HSE run on scandium indium aluminum nitride (ScInAl₂N₄) (space group P3m1), -1% equibiaxial strain in (101̄0) finished: calculated Eg^dir = 2.721 eV
PBEsol+D3 run on BiSbSeTe₂ (space group Pm) (remark: doubtful: the gap is so narrow that the bands may be crossed or inverted) finished: calculated Eg^dir = 0.112 eV
HSE06@PBE run on rutile-type Br₂Ca, under uniaxial strain of +1% in the [110] direction finished: calculated Eg^dir = 5.790 eV
GGA-PBE run on GeO₈Si₃ (space group P3), -2% equibiaxial strain in (112̄0) finished: calculated Eg^dir = 4.808 eV
GGA-PBEsol run on scandium aluminum oxide (ScAlO₃) (space group R3̄c), at 5 GPa finished: calculated Eg^dir = 4.030 eV
PBE0@PBE run on zirconium tin sulfide (ZrSn₃S₈), two-dimensional (2D) nanosheet, uniaxial strain of -0.75% in the sheet plane, transverse to the shortest primitive vector finished: calculated Eg^dir = 2.826 eV
GW (G0W0 from LDA) run on indium aluminum antimonide (InAlSb₂) (space group P4̄m2), at 4 GPa finished: calculated Eg^dir = 1.431 eV
LDA run on BrCl₅CsRbTl₂ (space group Imm2) finished: calculated Eg^dir = 1.297 eV
GLLB-SC run on MgPb3Se2Te2 (space group P3m1) finished: calculated Eg^dir = 1.883 eV
GGA-PBE run on magnesium indium aluminum oxide (Mg₂InAl₃O₈) (space group R3̄m), -4.5% equibiaxial strain in (101̄0) finished: calculated Eg^dir = 3.932 eV
HSE06@PBE run on magnesium zinc selenide (MgZnSe₂) (space group Cm), +1.6% equibiaxial strain in (100) finished: calculated Eg^dir = 2.777 eV
HSE run on SnHgSTe (space group R3m) (remark: doubtful: the step to a band edge, which was taken from another method's bands, may not hold here) finished: calculated Eg^dir = 0.744 eV
HSE06@PBE run on Hf2SSe3 (space group P3m1) finished: calculated Eg^dir = 2.130 eV; vs experiment: Hf2SSe3 (alloy, P-3m1): band gap 1.35 eV (300 K, optical absorption edge)
HSE06@PBE run on ilmenite-type ZnSnO3 (space group R-3) finished: calculated Eg^dir = 3.087 eV; vs experiment: optical gap 3.7 eV (at an unstated temperature, by optical absorption)
HSE06@PBE run on layered LiNbO₂, -0.5% equibiaxial strain in (0001) finished: calculated Eg^dir = 2.409 eV
GW (G0W0 from PBE) run on indium gallium phosphide (InGaP₂) (space group P3m1) finished: calculated Eg^dir = 1.389 eV; vs experiment: Ga0.5In0.5P (alloy, F-43m): band gap 1.9 eV (298 K, direct, random alloy (disordered Ga/In))